AgCu2VSe4 (P-42m, No. 111)
functional: PET-MAD-S 1.6 (machine-learned potential)
C44: 5.94 GPa
Voigt-Reuss-Hill Poisson ratio ν_VRH: 0.314
longitudinal wave speed c_L in a polycrystal: 3.013 km s⁻¹
v_t (polycrystal): 1.569 km s⁻¹
elastic Debye temperature θ_D: 180.5 K

In5AlP2As4 (R3, No. 146)
functional: MACE-MPA-0 (machine-learned potential)
bulk elastic modulus: 60 GPa

WTiGeSi3 (P4/mmm, No. 123)
functional: DFT-HSE06
theoretical bandgap: 0.00 eV

chalcopyrite zinc germanium arsenide (I-42d, No. 122)
functional: DFT-HSE06
theoretical direct band gap: 1.068 eV
experiment: band gap = 1.15 eV (chalcopyrite, 300 K)

Ba3GaO5 (I4/mcm, No. 140)
functional: MACE-MPA-0 (machine-learned potential)
bulk elastic modulus: 62 GPa

TaMoCo2 (Cmmm, No. 65)
functional: DFT-PBEsol
DOS near E_F (about ±0.2 eV): 0.940 states/eV per atom
average Fermi velocity: 3.944 10⁵ m/s
G_VRH: 83.69 GPa
aggregate Young's modulus Y (VRH): 226.9 GPa
Voigt-Reuss-Hill Poisson ratio ν_VRH: 0.355
longitudinal wave speed c_L in a polycrystal: 5.451 km s⁻¹

Sc2InN3 (P-3m1, No. 164), -2.4% biaxial strain in the (0001) plane
functional: PBE0
theoretical direct band gap: 3.853 eV

Ga3Al5Sb8 (R3m)
functional: r2SCAN0+SOC
theoretical direct band gap: 1.665 eV

Zr4SnGe (Imma, No. 74)
functional: optPBE-vdW
DOS near E_F (about ±0.4 eV): 0.802 states/eV per atom
energy relative to the composition-weighted average of Zr2Ge and Zr2Sn in their P4/nmm forms: 25.51 meV/atom

Al2NP (Pmc21, No. 26)
functional: DFT-PBEsol
bulk elastic modulus: 128 GPa

alpha-titanium, -0.5% uniaxial strain along [11-20]
functional: DFT-PBEsol
atomic volume: 16.7 Å^3/atom
experiment: unstrained Ti (P63/mmc): volume = 17.66 Å³/atom (diffraction)

SrMgNBr (R-3m)
functional: DFT-r2SCAN
conduction-band effective mass: 0.25 m_0

MgBe5S2Te4 (P3m1, No. 156), -1.5% uniaxial strain along [0001]
functional: DFT-HSE06
average lateral strain: 0.316 %

Ag3Cd2BiO6 (C2/m, No. 12), -2% biaxial strain in the (010) plane
functional: mBEEF
DOS near E_F (about ±0.4 eV): 0.192 states/eV per atom
E(ε) − E(0): 8.593 meV/atom
average in-plane normal stress (+ tensile, − compressive): -4.134 GPa

2H-tin(IV) sulfide (P-3m1, No. 164), -1% uniaxial strain along [1-100]
functional: r2SCAN+D3(BJ)
atomic volume: 22.9 Å^3/atom

MgZn5SSe5 (Pm, No. 6)
functional: r2SCAN+D4
orientationally averaged electronic relative permittivity ε_r,∞: 5.853
zero-frequency electronic refractive index (directional average): 2.419

AgAuSn2 (P4/mmm, No. 123), on the lattice of AgInSn2
functional: PET-OMat-S (machine-learned potential)
remark: without LO-TO splitting
maximum zone-center phonon frequency (no LO-TO splitting): 69 cm^-1

MgAg2SnTe4 (I-42m, No. 121)
functional: DFT-HSE06
remark: doubtful: it includes the strain energy of another functional's geometry
ΔH_f: -0.43 eV/atom

Ti4B2PSe (P-6m2)
functional: MACE-MPA-0 (machine-learned potential)
G_VRH: 88.29 GPa
aggregate Young's modulus Y (VRH): 219.1 GPa
C11: 226.4 GPa
C12: 66.25 GPa
C13: 110.4 GPa
C33: 255.9 GPa

TaIr3 (P63/mmc)
functional: vdW-DF3-opt1
DOS near E_F (about ±0.2 eV): 0.378 states/eV per atom

La6AsP3Se2 (C2, No. 5)
functional: DFT-PBEsol
lowest optical phonon frequency at Γ (imaginary shown as negative): 89.22 cm^-1

Ga2SeS3 (P1)
functional: DFT-r2SCAN
avg. distance from S to its 2 NNs: 2.281 Å

AgCuAl2S4 (I-42m)
functional: DFT (LDA)
remark: without LO-TO splitting
maximum zone-center phonon frequency (no LO-TO splitting): 452 cm^-1

Ca2NiPd (Fm-3m, No. 225)
functional: HSEsol
remark: doubtful: a missing or small moment may come from starting with too little spin, or none
DOS near E_F (about ±0.2 eV): 0.343 states/eV per atom
average Fermi velocity: 5.932 10⁵ m/s